Calculated properties

1. Bi4Au3Lu3 [I-43d]: HSE06 calculated minimum direct band gap 0.86 eV
2. Nb2OTe4Cl10 [P-1]: HSE06 calculated minimum direct band gap 1.61 eV
3. TiO2 [Pn-3m]: HSE06 calculated minimum direct band gap 4.49 eV [expt.: TiO2 (anatase, I41/amd): smallest direct gap 3.98 eV (experiment quoted from earlier work)]
4. zinc sulfide [P42/mnm]: HSE06 calculated minimum direct band gap 3.42 eV, D_calc 3.85 g/cm^3, formation energy with respect to competing phases 43 meV atom⁻¹ [expt.: ZnS (wurtzite, P63mc): density 4.09 g/cm³ (natural mineral); ZnS (β, F-43m): band gap 3.54 eV (300 K)]
5. LaZnAlP2O [Pmn21]: HSE06 calculated minimum direct band gap 2.20 eV, D_calc 4.36 g/cm^3, formation energy with respect to competing phases 103 meV atom⁻¹
6. CsBi [P21/c]: HSE06 calculated minimum direct band gap 0.71 eV
7. Zn3Hg3Cs4Si2Se12 [C2/c]: HSE06 calculated minimum direct band gap 2.24 eV
8. Ti4WO11 [C2/m]: HSE06 calculated minimum direct band gap 3.76 eV, D_calc 4.55 g/cm^3, formation energy with respect to competing phases 27 meV atom⁻¹
9. PtPd3Na2Se6 [P-3m1]: HSE06 calculated minimum direct band gap 1.65 eV
10. BeSiO3 [R-3c]: HSE06 calculated minimum direct band gap 8.25 eV, D_calc 3.91 g/cm^3, formation energy with respect to competing phases 282 meV atom⁻¹
11. B1 cadmium sulfide: HSE06 calculated minimum direct band gap 2.77 eV, bandgap calculated with spin–orbit coupling (SOC) 1.23 eV, D_calc 5.92 g/cm^3, formation energy with respect to competing phases 136 meV atom⁻¹ [expt.: CdS (P63mc): band gap 2.42 eV, band gap 2.4 eV (295 K), density 4.8 g/cm³ (Ag-activated scintillator)]
12. ordered Mg0.75Cd0.25Po [P-43m]: HSE06 calculated minimum direct band gap 1.42 eV
13. GaMg2SbN4 [I-4]: HSE06 calculated minimum direct band gap 2.77 eV, bandgap calculated with spin–orbit coupling (SOC) 2.77 eV
14. zinc orthotellurate [Ia-3]: HSE06 calculated minimum direct band gap 2.95 eV
15. Ge13Se3 [Cmcm]: HSE06 calculated minimum direct band gap 0.25 eV, D_calc 4.69 g/cm^3, formation energy with respect to competing phases 29 meV atom⁻¹
16. Ta2CaNaO4F [P-6c2]: HSE06 calculated minimum direct band gap 2.48 eV